Calculated properties

α-manganese(II,III) oxide by PBE0 → average volume per atom 11.2 Å3/atom [experimental value: volume 11.22 Å³/atom (diffraction)]
β-pyrochlore Os2KO6 by revTPSS → average volume per atom 14.6 Å3/atom [experimental value: volume 14.25 Å³/atom (diffraction)]
monoclinic InSb2S4Cl [#12] by r2SCAN → average volume per atom 25.2 Å3/atom [experimental value: volume 24.32 Å³/atom (293 K, diffraction)]
orthorhombic lithium iron phosphate [#62] by r2SCAN → average volume per atom 10.3 Å3/atom [experimental value: volume 10.41 Å³/atom (diffraction)]
rhombohedral potassium magnesium carbonate [#166] by HSE06 → average volume per atom 12.3 Å3/atom
monoclinic Ba(IO3)2·H2O [#15] by rVV10 → average volume per atom 15.0 Å3/atom [experimental value: volume 14.91 Å³/atom (diffraction)]
monoclinic tetrahydroxydiboron [#14] by HSE06 → average volume per atom 11.2 Å3/atom [experimental value: volume 8.98 Å³/atom (273 K, diffraction)]
CaC2-type potassium superoxide by r²SCAN+rVV10 → average volume per atom 16.3 Å3/atom [experimental value: volume 18.16 Å³/atom (diffraction)]
cyanospinel potassium tetracyanozincate by vdW-DF3-opt2 → average volume per atom 21.9 Å3/atom [experimental value: volume 22.41 Å³/atom (diffraction)]
cubic Laves phase Pt2Pr by r²SCANh → average volume per atom 19.6 Å3/atom [experimental value: volume 19.09 Å³/atom (diffraction)]
rock-salt ytterbium monoselenide [#225] by HSE06+D3 → average volume per atom 24.8 Å3/atom [experimental value: volume 22.67 Å³/atom (diffraction)]
monoclinic ZnB12O24H10 [#14] by vdW-DF2 → average volume per atom 9.4 Å3/atom [experimental value: volume 8.94 Å³/atom (296 K, diffraction)]
delafossite CuFeO2 [R-3m] by revTPSS → average volume per atom 11.3 Å3/atom [experimental value: volume 11.41 Å³/atom (diffraction)]
orthorhombic chromium arsenide [#62] by MS2 → average volume per atom 16.2 Å3/atom [experimental value: volume 15.57 Å³/atom (diffraction)]
cubic rubidium sulfide by PBE+D3 → average volume per atom 38.2 Å3/atom [experimental value: volume 37.31 Å³/atom (diffraction)]
LiCa3OsO6 [R-3c] by PBE+D3 → average volume per atom 12.0 Å3/atom [experimental value: volume 12.17 Å³/atom (290 K, diffraction)]
cubic Cu2Mg [#227] by r²SCAN+rVV10 → average volume per atom 13.9 Å3/atom [experimental value: volume 14.42 Å³/atom (diffraction)]
trigonal LiCAF [#163] by rVV10 → average volume per atom 11.8 Å3/atom [experimental value: volume 11.63 Å³/atom (diffraction)]
spinel Cr2ZnSe4 by revPBE → average volume per atom 21.8 Å3/atom
tetragonal Ag5CsTe3 [#136] by r²SCAN-L → average volume per atom 28.4 Å3/atom [experimental value: volume 27.51 Å³/atom (diffraction)]
MnPSe3 [R-3] by r²SCAN0 → average volume per atom 25.0 Å3/atom
tetragonal In3Ru [#136] by r²SCAN+rVV10 → average volume per atom 22.2 Å3/atom
NaCl-type lutetium nitride by r2SCAN → average volume per atom 13.3 Å3/atom [experimental value: volume 13.53 Å³/atom (diffraction)]
rock-salt SrTe [Fm-3m] by r²SCAN+D3 → average volume per atom 37.0 Å3/atom
CaBi2 [Cmcm] by r²SCANh → average volume per atom 31.1 Å3/atom [experimental value: volume 30.82 Å³/atom (diffraction)]
cubic Sn7Ru3 [#229] by PET-MAD (a learned potential that was trained on r²SCAN), at its own relaxed structure and not DFT's → average volume per atom 20.6 Å3/atom [experimental value: volume 20.46 Å³/atom (293 K, diffraction)]
orthorhombic Sn3HgCs2S8 [#19] by HSE06 → average volume per atom 34.1 Å3/atom [experimental value: volume 30.25 Å³/atom (293 K, diffraction)]
brucite (magnesium hydroxide) by revPBE → average volume per atom 10.4 Å3/atom [experimental value: volume 8.20 Å³/atom (diffraction)]
orthorhombic PtCe [#63] by SCAN → average volume per atom 23.1 Å3/atom [experimental value: volume 23.78 Å³/atom (diffraction)]
h-yttrium manganite [#185] by vdW-DF3-opt2 → average volume per atom 12.3 Å3/atom [experimental value: volume 12.49 Å³/atom (diffraction)]
delta′-Al3Li by optB86b-vdW → average volume per atom 16.2 Å3/atom
monoclinic aluminum iodide [#14] by rev-vdW-DF2 → average volume per atom 40.7 Å3/atom [experimental value: volume 41.17 Å³/atom (diffraction)]